Simulation summary

When spinel Cu2GeO4 in I41/amd is calculated with r2SCAN, the maximum magnetic moment on an individual atom is 0.67 μ_B, the magnetic polarization J is 0.00 T and the ferromagnetic stabilization energy relative to the lowest competing magnetic order is -22 meV per magnetic atom. In experiments on it, the ordered moment is 0.89 μB (for Cu, 2 K, neutron powder diffraction).

We ran r2SCAN on RaBa2FeO5 in I4/mcm and found that its reaction energy for O2 evolution is 4.53 eV per molecule and its first-stage gravimetric O2 release capacity is 1.3 %.

We ran r2SCAN on Li2CO3 in Cc and found that its V/N is 10.9 Å³/atom. In the lab, Li2CO3 (C2/c) shows a volume of 9.74 Å³/atom (diffraction).

We ran r2SCAN+rVV10 on Ag2NiO2 in C2/m and found that its ρ_calc is 8.65 g/cm3, its energy relative to the most stable decomposition products is 25 meV per atom, its cohesive energy is 4.04 eV per atom and its total density of states (TDOS) at E_F is 0.32 per eV per atom.